[DFT (PBEsol)] Rh3CuAl4 (space group P4/mmm): bulk modulus K = 188 GPa
[DFT (PBEsol)] orthorhombic HgMg3S3Te (space group No. 25): volume per atom = 25.4 Å^3/atom
[TASK] tetragonal As5GaIn4 (space group No. 82): theoretical minimum vertical band gap = 0.694 eV [experimental value: In0.8Ga0.2As (alloy, zinc blende, F-43m): band gap = 0.56 eV (film, 77 K, photoluminescence)]
[SG4] rhombohedral Al2Cu3Ge (space group No. 166): volume per atom = 13.7 Å^3/atom
[MACE-MPA-0 (machine-learned potential)] cubic AgScZn2 (space group No. 216) (remark: without LO-TO splitting): ω_max(Γ) = 195 cm^-1
[r2SCAN meta-GGA] 10H-zinc sulfide (space group No. 186), -2.4% biaxial strain in the (0001) plane: volume per atom = 18.9 Å^3/atom [experimental value: unstrained ZnS (10-layer polytype, P63mc): volume = 19.76 Å³/atom (diffraction)]
[DFT (PBEsol)] In2GaP2As (space group I-4m2), +1.5% biaxial strain in the (001) plane: volume per atom = 24.7 Å^3/atom
[DFT (PBEsol)] tetragonal tantalum diantimonide (TaSb2) (space group No. 139), on the lattice of HfSb2: phonon-limited basal-plane resistivity at 300 K = 29.59 uOhm cm, c-axis electron-phonon resistivity at 300 K = 27.34 uOhm cm, total EPC strength λ = 0.949, electron mean free path at 300 K = 3.922 nm
[SevenNet-0 (machine-learned potential)] rhombohedral CoHf2V3 (space group No. 166): C44 = 19.00 GPa, Hill-averaged Poisson ratio = 0.437, isotropic aggregate VP = 4.377 km s⁻¹, transverse wave speed cT in a polycrystalline solid = 1.462 km s⁻¹, θD from the mean sound velocity = 197.4 K
[SevenNet-0 (machine-learned potential)] rhombohedral Cd2O6SbY (space group No. 146): lowest zone-center optical phonon frequency (negative if imaginary) = 84.42 cm^-1
[PET-OMat-S+D3(BJ) (machine-learned potential)] monoclinic AsGaIn3PSb2 (space group No. 8): Voigt–Reuss–Hill shear modulus = 24.74 GPa, Young's modulus (Voigt–Reuss–Hill average) = 63.70 GPa, highest phonon frequency at q = 0 for the cell used in the calculation = 328.3 cm^-1, energy relative to the composition-weighted average of In3GaAs2Sb2 and In3GaP2Sb2 in their Cm forms = -1.547 meV atom⁻¹, Hill-averaged Poisson ratio = 0.287, Vickers hardness HV from an empirical formula = 3.736 GPa
[HSE12s] cubic gallium phosphide (GaP) (space group No. 225), on the lattice of InP: density of states within about 0.2 eV of the Fermi energy = 0.546 states/eV per atom, mean magnitude of the group velocity on the Fermi surface = 8.959 10⁵ m/s
[GFN1-xTB (tight binding)] β-tin (space group No. 141), -1% biaxial strain in the (110) plane: volume per atom = 22.0 Å^3/atom [experimental value: unstrained Sn (I41/amd): volume = 27.05 Å³/atom (diffraction)]
[DD-RSH-CAM+SOC] scheelite-type hafnium germanate, +2.4% biaxial strain in the (001) plane: theoretical minimum vertical band gap = 7.242 eV
[r2SCAN meta-GGA] monoclinic Cu2HgPbSSe3 (space group No. 8): mass per unit volume = 6.764 g/cm^3, mean distance to the closest neighbouring atom = 2.413 Å, unit-cell edge length a = 8.255 Å, lattice parameter b = 8.237 Å, unit-cell edge length c = 7.116 Å, lattice angle β of the conventional cell = 125.3 deg
[CHGNet 0.3.0 (machine-learned potential)] cubic Ga4PSb3 (space group No. 215), -3% uniaxial strain along [111]: lowest zone-center optical phonon frequency (negative if imaginary) = 46.99 cm^-1
[HSE06 hybrid DFT] monoclinic lead sulfide (PbS) (space group No. 11), at 6 GPa: lowest zone-center optical phonon frequency (negative if imaginary) = 37.52 cm^-1
[DFT (PBEsol)] monoclinic Cr5Ti (space group No. 12): bulk modulus K = 242 GPa
[Stillinger-Weber (force field)] Cd3ZnSe3Te (space group Cm), at 3 GPa: volume per atom = 26.5 Å^3/atom
[DFT (PBEsol)] orthorhombic Cd2MgSe3 (space group No. 36), -2% biaxial strain in the (001) plane: lowest zone-center optical phonon frequency (negative if imaginary) = 34.18 cm^-1
[HSE06 hybrid DFT] tetragonal AlInNi2Pt2Ti2 (space group No. 115), +1% uniaxial strain along [001]: density of states within about 0.2 eV of the Fermi energy = 0.514 states/eV per atom, total energy per atom referenced to zero strain = 0.356 meV atom⁻¹, longitudinal stress in uniaxial tension (+) or compression (−) = 0.858 GPa
[PET-OMAD-S (machine-learned potential)] trigonal Mg2SSe (space group No. 156), 4 + 4 superlattice: lattice thermal conductivity at 300 K, averaged over x, y and z = 7.446 W/mK, lattice contribution to the thermal conductivity normal to the c axis at 300 K = 9.496 W/mK, lattice thermal conductivity κL along c at 300 K = 3.346 W/mK, directionally averaged lattice thermal conductivity at 300 K without isotope scattering = 7.746 W/mK
[PET-OMat-S (machine-learned potential)] monoclinic CoRu2 (space group No. 15): heat of formation = 0.08 eV atom⁻¹
[DFT (PBEsol)] tetragonal Ga2MgZn2 (space group No. 139): lowest zone-center optical phonon frequency (negative if imaginary) = 76.04 cm^-1